compound & symmetry & system & functional & remark & result & experiment \\
\hline
ordered Si₀.₅Ge₀.₁₂₅Sn₀.₃₇₅ & #3 & +2.4% uniaxial strain along [001] & r²SCAN+SOC & - & mean density of states in a window of roughly ±0.2 eV centred on E_F 0.017 states/eV per atom; total energy per atom referenced to zero strain 3.870 meV/atom; longitudinal stress in uniaxial tension (+) or compression (−) 2.087 GPa & - \\
SrCa₃Cu & #221 & on the lattice of SrCa3Pt & GGA-PBEsol & doubtful & mean density of states in a window of roughly ±0.2 eV centred on E_F 1.143 states/eV per atom & - \\
Ta2RhCo & P4/mmm & - & r²SCAN & - & mean density of states in a window of roughly ±0.2 eV centred on E_F 0.859 states/eV per atom; unscreened plasma energy averaged over polarisation directions 6.093 eV; basal-plane Drude plasma energy ħω_p 6.514 eV; ħω_p,c 5.150 eV; ρ_0λ averaged over transport directions 7.209 10⁻¹⁶ Ω m²; resistivity–mean free path product in the basal plane 6.531 10⁻¹⁶ Ω m² & - \\
C15 NbCr2 & Fd-3m & +1.5% biaxial strain in the (001) plane & HISS & - & mean density of states in a window of roughly ±0.2 eV centred on E_F 0.408 states/eV per atom; total energy per atom referenced to zero strain -15.81 meV/atom; average in-plane normal stress (+ tensile, − compressive) -18.15 GPa & - \\
NiMn & #166 & - & HSE & - & mean density of states in a window of roughly ±0.2 eV centred on E_F 0.335 states/eV per atom; spin polarisation near the Fermi level -29.26 %; highest spin moment of any atom 4.046 μ_B & - \\
L10 PtCd & - & - & OFR2 & - & mean density of states in a window of roughly ±0.2 eV centred on E_F 0.275 states/eV per atom; mean carrier speed at the Fermi energy 10.18 10⁵ m/s & - \\
CdTiTa & #129 & - & WC & - & mean density of states in a window of roughly ±0.2 eV centred on E_F 0.777 states/eV per atom & - \\
TaFePtPd & I-4m2 & -1% biaxial strain in the (001) plane & GGA-PBEsol & - & mean density of states in a window of roughly ±0.2 eV centred on E_F 1.097 states/eV per atom; mean carrier speed at the Fermi energy 2.352 10⁵ m/s; spin polarisation near the Fermi level -69.42 %; highest spin moment of any atom 2.061 μ_B; total energy per atom referenced to zero strain 2.826 meV/atom; average in-plane normal stress (+ tensile, − compressive) -3.111 GPa & - \\
Sn₂PbSi & #187 & on the lattice of Sn2GeSi & LDA & - & mean density of states in a window of roughly ±0.2 eV centred on E_F 0.149 states/eV per atom & - \\
Ge₃S₃SeTe₂ & #157 & - & r²SCAN+D3(BJ) & - & mean density of states in a window of roughly ±0.2 eV centred on E_F 0.461 states/eV per atom & - \\
IrCuAl₂ & #67 & - & WC & - & mean density of states in a window of roughly ±0.2 eV centred on E_F 0.084 states/eV per atom & - \\
LaScNi₂Sn₂ & #164 & +0.75% shear strain between [11-20] and [0001] & HSE & - & mean density of states in a window of roughly ±0.2 eV centred on E_F 0.316 states/eV per atom; total energy per atom referenced to zero strain 0.172 meV/atom; shear stress σ_s 0.359 GPa & - \\
BaAl2SiSn & P3m1 & - & GGA-PBEsol & - & mean density of states in a window of roughly ±0.2 eV centred on E_F 0.262 states/eV per atom; unscreened plasma energy averaged over polarisation directions 2.477 eV; basal-plane Drude plasma energy ħω_p 2.887 eV; ħω_p,c 1.316 eV; ρ_0λ averaged over transport directions 40.79 10⁻¹⁶ Ω m²; resistivity–mean free path product in the basal plane 30.86 10⁻¹⁶ Ω m² & - \\
Ni₃Rh & #221 & - & SCAN & - & mean density of states in a window of roughly ±0.2 eV centred on E_F 1.146 states/eV per atom; mean carrier speed at the Fermi energy 3.157 10⁵ m/s; spin polarisation near the Fermi level -64.79 %; highest spin moment of any atom 0.939 μ_B & - \\
TiNbMoCu & F-43m & - & AM05 & - & mean density of states in a window of roughly ±0.2 eV centred on E_F 0.996 states/eV per atom; mean carrier speed at the Fermi energy 3.410 10⁵ m/s & - \\
Ag₃O & #162 & - & LDA (VWN) & - & mean density of states in a window of roughly ±0.2 eV centred on E_F 0.185 states/eV per atom & - \\
WTiSi₃C₅ & #156 & -2.4% uniaxial strain along [11-20] & r²SCAN & doubtful: the cells may differ in a second way, such as a distortion that only some of them made, so their differences needn't come from the stated change & mean density of states in a window of roughly ±0.2 eV centred on E_F 0.220 states/eV per atom; total energy per atom referenced to zero strain 3.927 meV/atom; longitudinal stress in uniaxial tension (+) or compression (−) -7.404 GPa & - \\
LaAg2GeSi & I4mm & +2.4% biaxial strain in the (001) plane & r²SCAN & - & mean density of states in a window of roughly ±0.2 eV centred on E_F 0.272 states/eV per atom; total energy per atom referenced to zero strain 10.41 meV/atom; average in-plane normal stress (+ tensile, − compressive) 3.172 GPa & - \\
ZrPtAl & #189 & - & HSE & - & mean density of states in a window of roughly ±0.2 eV centred on E_F 0.197 states/eV per atom & - \\
Ag2CuSbTe4 & I-42m & -1% uniaxial strain along [100] & r²SCAN+rVV10 & - & mean density of states in a window of roughly ±0.2 eV centred on E_F 0.343 states/eV per atom; total energy per atom referenced to zero strain 0.219 meV/atom; longitudinal stress in uniaxial tension (+) or compression (−) -0.224 GPa & - \\
Cu₅Ge & #65 & on the lattice of Cu5Si & r²SCAN+D3(BJ)-ATM & - & mean density of states in a window of roughly ±0.2 eV centred on E_F 0.287 states/eV per atom & - \\
Cu3Au-type PtCu₃ & - & +3% uniaxial strain along [110] & HSE & - & mean density of states in a window of roughly ±0.2 eV centred on E_F 0.283 states/eV per atom; mean carrier speed at the Fermi energy 8.414 10⁵ m/s; total energy per atom referenced to zero strain 4.494 meV/atom; longitudinal stress in uniaxial tension (+) or compression (−) 3.526 GPa & - \\
Ag4Al & Immm & - & HSE12s & - & mean density of states in a window of roughly ±0.2 eV centred on E_F 0.210 states/eV per atom & - \\
Sc₃Zn₂In & #123 & - & LDA & - & mean density of states in a window of roughly ±0.2 eV centred on E_F 0.846 states/eV per atom & - \\
ScPdNiGa & #216 & on the lattice of TiPdNiGa & GGA-PBEsol & - & mean density of states in a window of roughly ±0.2 eV centred on E_F 0.518 states/eV per atom; mean carrier speed at the Fermi energy 5.431 10⁵ m/s; highest spin moment of any atom 0.000 μ_B & - \\
SrMnGe & #129 & +2% uniaxial strain along [001] & GGA-PBEsol & - & mean density of states in a window of roughly ±0.2 eV centred on E_F 0.670 states/eV per atom; spin polarisation near the Fermi level -32.15 %; highest spin moment of any atom 2.299 μ_B; total energy per atom referenced to zero strain 0.903 meV/atom; longitudinal stress in uniaxial tension (+) or compression (−) 0.560 GPa & unstrained SrMnGe (P4/nmm): ordered moment 3.29 μB (for Mn, at a low temperature, by neutron diffraction) \\
W₂MoSi & #131 & on the lattice of V2MoSi & HSE & - & mean density of states in a window of roughly ±0.2 eV centred on E_F 0.290 states/eV per atom & - \\
Ba2HgGe & Fm-3m & - & LDA & - & mean density of states in a window of roughly ±0.2 eV centred on E_F 0.156 states/eV per atom; mean carrier speed at the Fermi energy 3.987 10⁵ m/s & - \\
barium silicide & #12 & - & GGA-PBEsol & - & mean density of states in a window of roughly ±0.2 eV centred on E_F 0.371 states/eV per atom; E − E(P3̄m1) 55.65 meV/atom & - \\
RhCu & I41/amd & - & BLYP & - & mean density of states in a window of roughly ±0.2 eV centred on E_F 1.485 states/eV per atom; mean carrier speed at the Fermi energy 1.951 10⁵ m/s & - \\
PbSi₂CGe₂ & #156 & +2% biaxial strain in the (11-20) plane & PBEsol+D3(BJ) & - & mean density of states in a window of roughly ±0.2 eV centred on E_F 0.072 states/eV per atom; total energy per atom referenced to zero strain 8.841 meV/atom; average in-plane normal stress (+ tensile, − compressive) 3.449 GPa & - \\
MgTa₃C & #221 & - & LDA & - & mean density of states in a window of roughly ±0.2 eV centred on E_F 0.991 states/eV per atom; polycrystalline shear modulus in the Voigt-Reuss-Hill approximation 24.44 GPa; Hill-averaged Young's modulus 70.56 GPa; c11 265.2 GPa; c12 178.2 GPa; c44 16.28 GPa & - \\